| Compound | Space group | System | Method | Remark | Result | lab value |
|---|---|---|---|---|---|---|
| trigonal diiron silicide | P-3m1 | - | PBEsol+DMFT | - | long-time d-shell moment in the paramagnet (maximum over sites) 2.295 μ_B; largest instantaneous d-shell magnetic moment 2.569 μ_B | - |
| orthorhombic calcium orthostannate | Pbam | zirconium replacing calcium, 1 in 8 | r²SCAN | - | lattice constant a 5.745 angstrom; lattice parameter b 9.738 angstrom; c lattice constant 3.306 angstrom; average distance from the dopant site to its 7 nearest neighbors 2.245 angstrom; per-atom volume change ΔV/V_0 1.482 % | - |
| beta-silver(I) molybdate | - | - | LDA | - | theoretical band-gap energy 1.79 eV | optical gap 3.38 eV (the highest of five samples, the lowest being 3.30 eV, at an unstated temperature, by diffuse reflectance, on a powder) |
| Sc6NiPt3Cu6 | P-6 | - | PET-OMat-S (machine-learned potential) | - | volume per atom 17.0 Å3/atom | - |
| monoclinic Hf6Fe5Ni | C2/m | zinc replacing iron (site 2 of 3), 1 in 10 | r2SCAN+rVV10 | - | DOS spin polarization near E_F 6.01 %; maximum local spin moment 1.286 μ_B | - |
| monoclinic Co4Ni | C2/m | (100) face, 10.6 Å film | MS0 | - | workfunction 4.58 eV | - |
| orthorhombic Mg4La2PtCu | Amm2 | - | PBEsol | without LO-TO splitting | highest Γ-point phonon frequency 254 1/cm | - |
| Si3Ge2Sn | Pmm2 | - | HSE06 | - | theoretical width of the largest electronic gap close to E_F 0.627 eV; theoretical occupied-unoccupied gap 0.627 eV | - |